Calculated properties

[RPBE] rhombohedral LaInSc2O6 (space group R3, #146): V/N = 15 Å³ per atom
[PET-OMat-S (machine-learned potential)] cubic NbGe3 (space group Pm-3n, #223): V/N = 17 Å³ per atom
[AM05] thortveitite-type Mn2P2O7 (space group C2/m), -0.5% biaxial strain in the (100) plane: V/N = 11 Å³ per atom [experimental value: unstrained Mn2P2O7 (C2/m): volume = 11.45 Å³/atom (diffraction)]
[rev-vdW-DF2] hexagonal BN (space group P-6m2, #187), (0001) plane strained biaxially by -1.6%: V/N = 9 Å³ per atom [experimental value: unstrained BN (F-43m): volume = 5.91 Å³/atom (diffraction)]
[DFT (LDA)] trigonal ScBN2 (space group P-3m1, #164): V/N = 9 Å³ per atom
[DFT (LDA)] K2InGaSe4 (space group I-42m): V/N = 25 Å³ per atom
[PET-OMat-S (machine-learned potential)] hexagonal Sr2Ag5Zn5 (space group P6mm, #183), (0001) plane strained biaxially by +0.5%: V/N = 21 Å³ per atom
[PET-OMat-S (machine-learned potential)] Nb2TiWO8 (space group Cm), at 3 GPa: V/N = 14 Å³ per atom
[DFT-PBE] hexagonal RhSn (space group P63/mmc, #194): V/N = 20 Å³ per atom [experimental value: RhSn (P213): volume = 16.90 Å³/atom (diffraction)]
[TPSS] cubic VFe2Be (space group Fm-3m, #225): V/N = 10 Å³ per atom
[MACE-MPA-0 (machine-learned potential)] AlGaP2 (space group P3m1): V/N = 21 Å³ per atom
[DFT-PBEsol] TiMo (space group Pm-3m): V/N = 15 Å³ per atom
[DFT-PBEsol] fcc Ni: V/N = 10 Å³ per atom [experimental value: volume = 10.94 Å³/atom (293 K, diffraction)]
[PET-OMat-S (machine-learned potential)] tetragonal SrY2Si2 (space group P4mm, #99): V/N = 37 Å³ per atom
[RPBE] trigonal Cu2InGaO4 (space group P-3m1, #164): V/N = 13 Å³ per atom
[PET-MAD-S 1.6 (machine-learned potential)] tetragonal YH2F (space group P4/mmm, #123), pressure: 1.5 GPa: V/N = 19 Å³ per atom
[PET-OMat-S+D3(BJ) (machine-learned potential)] monoclinic ordered Hf0.75Zr0.25O2 (space group C2/m, #12): V/N = 13 Å³ per atom
[DFT-PBE] Ga5PAs4 (space group R3m), +1% biaxial strain in the (0001) plane: V/N = 24 Å³ per atom
[DFT-PBE] tetragonal ordered Hf0.5Zr0.5O2 (space group P-4m2, #115), (110) plane strained biaxially by -1.6%: V/N = 11 Å³ per atom
[PET-OMAD-S (machine-learned potential)] rock-salt HfN: V/N = 11 Å³ per atom [experimental value: volume = 11.53 Å³/atom (diffraction)]
[PET-OMat-S (machine-learned potential)] orthorhombic LuRhCo (space group Imma, #74), (001) plane strained biaxially by -1.5%: V/N = 16 Å³ per atom
[EAM (force field)] Ti2Co3Al3 (space group P-4m2), -1.5% biaxial strain in the (001) plane: V/N = 15 Å³ per atom
[DFT-PBEsol] CuAu-ordered GaAlAs2 (space group P-4m2): V/N = 23 Å³ per atom
[DFT (r2SCAN)] MgZnO2 (space group Cmmm): V/N = 12 Å³ per atom